DFT results

Formula, Space group, Case, measured, Method, Remark, Result
orthorhombic SnGeO₄, "Cmmm, no. 65", +4.5% uniaxial deformation along [100], -, HSE06@PBE, -, calculated minimum direct band gap 2.453 eV
rhombohedral perovskite GaLaO₃, -, (0001) plane strained biaxially by +2.4%, -, GGA-PBE, -, strain along the (0001) plane normal -1.457 %
rhombohedral CrMoC₂, "R3̄m, no. 166", -, -, DFT-LDA, -, density of states N(E) averaged over approximately EF ± 0.2 eV 0.716 states/eV per atom; average Fermi velocity 3.098 10⁵ m/s; spin polarization around the Fermi energy 32.82 %; maximum spin magnetic moment on a single atom 1.460 μB
rhombohedral Al₂PAs, "R3m, no. 160", -, -, GFN1-xTB (tight binding), -, average volume per atom 21.4 Å^3/atom
rhombohedral Zn₂InAl₃O₈, "R3̄m, no. 166", under an applied pressure of 12 GPa, -, r2SCAN meta-GGA, -, ΔV/V0 -5.463 %
orthorhombic Ag₂NiGeO₄, "Pmm2, no. 25", "+2% biaxial strain in (001), no Poisson relaxation", -, vdW-DF2, -, density of states N(E) averaged over approximately EF ± 0.2 eV 0.251 states/eV per atom; spin polarization around the Fermi energy 47.37 %; maximum spin magnetic moment on a single atom 0.792 μB
AlB5As6, Amm2, at 1 GPa, -, GFN1-xTB (tight binding), -, average volume per atom 16.9 Å^3/atom
hexagonal SnO₂, "P6₃/mmc, no. 194", -, "SnO2 (rutile, P42/mnm): electron mass = 0.24 m_e", PBE+D3(BJ), -, average electron effective mass 0.26 m_0
tetragonal HfO₂, -, "-3% biaxial strain in (110), no Poisson relaxation", "unstrained HfO2 (monoclinic, P21/c): smallest direct gap = 5.61 eV (powder, 300 K, diffuse reflectance)", HSE06@PBE, -, calculated minimum direct band gap 6.401 eV
Hf2Ga6C, Fm-3m, -, -, GGA-PBEsol, doubtful, mean nearest-neighbor separation 2.322 angstrom
rhombohedral Sn₂O₃H₂, "R3̄, no. 148", -, -, rev-vdW-DF2, "doubtful: the cells may differ in a second way, such as a distortion that only some of them made, so their differences needn't come from the stated change", average electron effective mass 0.31 m_0
orthorhombic Pb₂HfSnO₆, "Pmm2, no. 25", (001) plane strained biaxially by +1.2%, -, CHGNet 0.3.0 (machine-learned potential), -, average volume per atom 14.6 Å^3/atom